Computed values

tetragonal diplatinum silicide | DFT (PBEsol) | mean atomic volume: 15.3 Å3/atom [measured: volume = 15.49 Å³/atom (diffraction)]
BPS4 (I-4) | DFT (PBEsol) | mean atomic volume: 18.5 Å3/atom [measured: BPS4 (I222): volume = 22.15 Å³/atom (diffraction)]
B2 AuZn (Pm-3m) | r2SCAN meta-GGA | mean atomic volume: 15.6 Å3/atom [measured: volume = 15.48 Å³/atom (diffraction)]
wurtzite ZnS (P63mc), +2% biaxial strain in the (0001) plane | DFT (PBEsol) | mean atomic volume: 19.7 Å3/atom [measured: unstrained ZnS (P63mc): volume = 19.81 Å³/atom (diffraction)]
c-boron monoarsenide, -1.5% strain applied along the [110] axis | optB88-vdW | mean atomic volume: 14.0 Å3/atom [measured: unstrained BAs (F-43m): volume = 13.63 Å³/atom (diffraction)]
calcite (calcium carbonate) | DFT (PBEsol) | mean atomic volume: 12.2 Å3/atom [measured: volume = 12.27 Å³/atom (diffraction)]
Ca2PCl (R-3m) | DFT (PBEsol) | mean atomic volume: 24.6 Å3/atom
ScInN2 (P3m1), -2% biaxial strain in the (0001) plane | PET-MAD-S 1.6 (machine-learned potential) | mean atomic volume: 14.8 Å3/atom